Simulation summary

Compound, Symmetry, System, Method, Volume [Å³/atom], experiment
Cu2BeGeSe4, "I-4, no. 82", -, r2SCAN+rVV10, 20.0, -
lanthanum zinc germanide (LaZn3Ge), "I4mm, no. 107", -, r2SCAN meta-GGA, 19.3, -
strontium gadolinium beryllium oxide (SrGd2BeO5), "Pna2_1, no. 33", -, r2SCAN meta-GGA, 12.1, -
InAsSe3, "Cmc2_1, no. 36", -, HSE06+D3, 23.3, -
lithium rhodium telluride (LiRhTe2), "P-3m1, no. 164", -, r2SCAN+rVV10, 21.4, -
LiU3O8, P-6, -, HSE06 hybrid DFT, 14.2, -
CoRu3In, Cm, -, r2SCAN meta-GGA, 14.4, -
LuAP, "Pnma, no. 62", -, r2SCAN+D4, 9.8, -
ZnIn2SeS3, "P1, no. 1", -, r2SCAN+rVV10, 24.4, -
copper disulfide, "Pnnm, no. 58", -, r2SCAN meta-GGA, 16.4, "CuS2 (P21): volume = 15.50 Å³/atom (293 K, diffraction)"
Nb5Sb4, I4/m, -, r2SCAN meta-GGA, 21.5, volume = 21.02 Å³/atom (diffraction)
Ca2InPN4, "Pmn2_1, no. 31", -, HSE06 hybrid DFT, 14.2, -
intermetallic Gd2Os, "Fm-3m, no. 225", -, r2SCAN+rVV10, 25.7, -
Mn2SbTe, P-6m2, -, r2SCAN meta-GGA, 23.4, -
Zr3Mn4Si4, Immm, no spin, r2SCAN meta-GGA, 14.5, -
Sr8Al11NbO24Se2, "P-4, no. 81", -, r2SCAN meta-GGA, 17.6, -
protactinium iron antimonide (PaFeSb2), "P4/nmm, no. 129", -, r2SCAN+rVV10, 22.0, -
Ta4CN, C2/m, -, r2SCAN meta-GGA, 13.6, -
Ag7Cd4PdGe4S16, "P1, no. 1", -, r2SCANh, 22.8, -
Cu2SiTe2Se, Imm2, -, r2SCAN+rVV10, 23.8, -
Tb(SeO3)I, "Pnma, no. 62", -, r2SCAN+rVV10, 20.5, -
Sc2GeS4, "Pnma, no. 62", -, r2SCAN meta-GGA, 21.2, -
niobium arsenide, "I4_1md, no. 109", -, DFT (PBEsol), 17.1, volume = 17.39 Å³/atom (diffraction)
zinc ruthenium oxide (ZnRuO4), "P2_1/c, no. 14", -, r2SCAN meta-GGA, 10.6, -
LaRhTeO6, "P-31c, no. 163", -, HSE06 hybrid DFT, 13.6, -
magnesium cadmium tin telluride (Mg4Cd11SnTe16), "I-42m, no. 121", -, HSEsol, 34.3, -
molybdenum fluoride (Mo2F), "Pbcn, no. 60", -, r2SCAN meta-GGA, 14.1, -
silver zinc aluminum selenide (AgZn2AlSe4), "I-4, no. 82", -, r2SCAN meta-GGA, 23.6, -
MgMo2O4, Pnma, -, r2SCAN+U, 10.9, -
zinc beryllium sulfide (ZnBe2S3), "Fdd2, no. 43", -, r2SCAN meta-GGA, 16.0, -
ordered In0.5Al0.5N, "Pmc2_1, no. 26", -, HSE06 hybrid DFT, 12.7, -
Pd14Ru2NTe16, "Amm2, no. 38", no spin, r2SCAN meta-GGA, 21.4, -